Pd<sub>4</sub>Ag<sub>2</sub>Au (C2, monoclinic) was studied in r²SCAN, where its N(E) within ~0.4 eV of E<sub>F</sub> equals 0.891 states/eV per atom and its alloy formation enthalpy from the Immm parent compounds Pd<sub>4</sub>Au<sub>3</sub> and Pd<sub>4</sub>Ag<sub>3</sub> equals -8.473 meV/atom.
LaAu<sub>2</sub>In (P6<sub>3</sub>/mmc, hexagonal) was studied in MACE-MPA-0 (machine-learned potential), where its volume equals 24 A^3/atom.
Within TM, a neutral Al antisite on the Ga site in GaAl<sub>5</sub> (P-3m1, trigonal) (24-atom supercell) is found to have a N(E) within ~0.4 eV of E<sub>F</sub> of 0.407 states/eV per atom.
The (110) surface of Y2ZnAl (Fm-3m) (10.0 Å film) was studied in r2SCAN+D3(BJ)-ATM+SOC, where its surface energy per unit area equals 1.3 J/m^2.
Within r2SCAN+SOC, a neutral Sn vacancy in Y3NiGa3Sn2 (P31m) (27-atom cell, from the pure elements) (remark: doubtful: it includes the strain energy of another functional's geometry) is found to have an E<sub>form</sub> of 1.5 eV.
Within HSE06, the (11-20) surface plane of Sc<sub>2</sub>SbTe (P6<sub>3</sub>/mmc, hexagonal) (slab thickness = 6.1 Å) (remark: doubtful: it includes the strain energy of another functional's geometry) is found to have a surface energy per unit area of 1.0 J/m^2.
Within r2SCAN-L, a neutral Pt vacancy in Pt2Pd9Ag (P4/mmm) (24-atom cell) is found to have a N(E) within ~0.4 eV of E<sub>F</sub> of 1.492 states/eV per atom.
The neutral Te self-interstitial in Hf<sub>6</sub>NiTe<sub>2</sub> (P31m, trigonal) (27-atom supercell, elemental reference states) was studied in PBEsol, where its E<sub>form</sub> equals 2.9 eV.
Within r2SCAN+D3(BJ), 1T-niobium disulfide is found to have a lattice parameter along the a axis of 3.370 Å and a c-axis lattice parameter of 5.880 Å. In experiments on NbS2 (P-3m1), a = 3.42, c = 5.938 Å (film, 293 K, synchrotron powder XRD).
Fr2HCl (R-3m) was studied in r2SCAN+SOC, where its electron band mass equals 0.46 mₑ.
Within r²SCAN, the (10-10) surface of Sc2Au4ZnGa (R-3m) (5.3 Å film) is found to have a mean nearest-neighbor separation of 2.648 Å, a distance between the top and bottom atomic planes of the slab of 3.900 Å and a closest atom–atom distance of 2.619 Å.
The (100) surface of AgNbSe3 (Cmcm) (6.9 Å film) was studied in PBEsol, where its electron affinity equals 5.1 eV.
Within HISS, a neutral Se vacancy (next to 2 Al and 1 Ga) in a sheet of GaAlSe<sub>3</sub> (60-atom supercell) (remark: doubtful) is found to have an electron affinity of 3.9 eV.
Within SCAN, the (110) surface plane of antifluorite lithium oxide (slab thickness = 14.6 Å) is found to have a computed E<sub>g</sub> (direct) of 4.027 eV.
Within SevenNet-0 (machine-learned potential), a neutral Zr vacancy (8-fold site) in Zr<sub>3</sub>AgZn<sub>2</sub> (P4/mmm, tetragonal) (24-atom supercell, elemental reference states) (remark: doubtful: it relaxed to a cell whose proportions differ from the given one's by over 8%) is found to have an E<sub>form</sub> of 1.5 eV.
Al at the Pt position in YPt<sub>2</sub>B (P3<sub>2</sub>12, trigonal) (1/18 substitution) was studied in LDA, where its computed ε(lowest unoccupied) − ε(highest occupied) equals 0.000 eV.